DFT results

We ran r2SCAN on InOBr (Pmmn) and found that its r2SCAN starting-point direct band gap is 2.98 eV.
We ran Boltzmann equation in the hybrid HSE06 on GaAl4P5 (Cmc2_1) (temperature: 300, grain: 20) and found that its orientationally averaged κph at room temperature from the BTE with HSE06 force constants is 40.18 W/(m·K), its mean relative phonon linewidth at room temperature (BTE, HSE06) is 0.39 %, its off-diagonal share of the lattice thermal conductivity at room temperature in an HSE06 BTE calculation is 0.76 % and its directionally averaged HSE06 κL at room temperature with 20 nm grains is 6.5 W/(m·K).
We ran r2SCAN on Ba3Sc2O6 (I4/mmm) and found that its net spin moment is 0.0 Bohr magnetons per atom.
We ran r2SCAN on ScSbO4 (I-4m2) and found that its formation energy per atom is -2.5 eV atom⁻¹.
When Cr3N (P6322) is calculated with PBEsol, the shear modulus G is 153 GPa and the Young's modulus is 390 GPa.
When LiHoS2 (R-3m) is calculated with r²SCAN+rVV10 (remark: 4f moments left out), the net spin moment is 0.0 Bohr magnetons per atom.
We ran PBEsol on LuNi2B2C (I4/mmm) and found that its ω_log is 23.7 meV, its intrinsic London penetration depth is 57 nm, its superconducting coherence length in the clean limit is 28 nm, its relative width of the superconducting gap distribution on the Fermi surface is 97 % and its λ⟨ω²⟩ is 1225 meV².
When Zn11SiSb9As (P1) (temperature: 600, bands: hse06, carriers: holes, doping: 19) is calculated with perturbation theory (r²SCAN), the clamped-ion permittivity ε∞ used for AMSET transport calculations is 24.3.
We ran r²SCAN+rVV10 on hexagonal La2O2S (P-3m1) and found that its shear modulus G is 54 GPa and its Young's modulus is 139 GPa.
We ran r2SCAN on the Cs3VO4 (101) surface (Pnma) and found that its specific surface energy is 0.3 J m-2.
When the (0001) surface of Na11AgAl4F24 (R3) is calculated with r2SCAN (remark: may be polar), the specific surface energy is 0.6 J m-2.
When the (10-12) surface of YZnSn (P63/mmc) is calculated with r2SCAN, the WF is 4.1 eV.
When AlBO3 (C2/m) is calculated with r2SCAN, the B0 is 255 GPa. As measured, AlBO3 (R-3c) has a bulk modulus of 207.2 GPa (synchrotron powder XRD in a diamond anvil cell at room temperature).
We ran r2SCAN on ZrCoSb (P-62m) and found that its volume is 18 Å^3/atom.
When Si27As4 (I-43m) is calculated with r²SCANh, the volume is 20 Å^3/atom.
We ran r2SCAN on Sc2O3 (C2/m) and found that its net spin moment is 0.0 Bohr magnetons per atom.
We ran HSE06 on Hf2ZrN4 (Cmcm) and found that its calculated direct band gap is 1.01 eV, its mass density is 10.03 g/cm3 and its E_compound − E_competing phases is 7 meV/atom.
When ZrV2O7 (Pa-3) is calculated with a fit to the RPA's screening (on r²SCAN's bands), the range-separation parameter is 1.17 Å⁻¹.
When ThVO4Cl (C2/m) is calculated with r²SCAN+rVV10, the calculated direct band gap is 3.22 eV.
We ran r²SCAN+rVV10 on the (111) surface of InSn2Br5 (I4/mcm) and found that its specific surface energy is 0.2 J m-2.
We ran Boltzmann equation in r²SCAN+rVV10 on ZnSi2S (R3m) (temperature: 300) and found that its direction-averaged lattice thermal conductivity κL at room temperature from dispersion-corrected r2SCAN is 21.3 W/(m·K), its smallest eigenvalue of the κL tensor at room temperature (r2SCAN-BTE) is 18.59 W/(m·K), its ratio of largest to smallest principal lattice thermal conductivity at room temperature from the phonon Boltzmann equation at the r²SCAN level is 1.21, its mean relative spectral width of the phonon modes at room temperature from Boltzmann transport theory at the r²SCAN level is 0.86 % and its off-diagonal share of the lattice thermal conductivity at room temperature from r2SCAN Boltzmann transport is 0.38 %.
When Al4Ti3SnTa2Nb2O24 (Pm) (gap: own, wavelength: 193, period: 100, width: 30, height: 150) is calculated with r²SCAN with the gap of VASP's r²SCAN, with independent particles, the Re(ñ) of the film at 193 nm is 1.85 and the imaginary part of the film's refractive index at 193 nm is 0.90.
When Ti3Cu2O (P4_132) is calculated with r2SCAN (remark: the magnetic order is undecided), the largest atomic magnetic moment is 0.43 μ_B, the volume magnetization μ0M is 0.00 T, the absolute spin polarisation at the Fermi level is 0.00 % and the E(lowest non-FM order) − E(FM) is -4 meV per magnetic atom.
When Ra2Pb (Fm-3m) is calculated with HSE06, the volume is 56 Å^3/atom.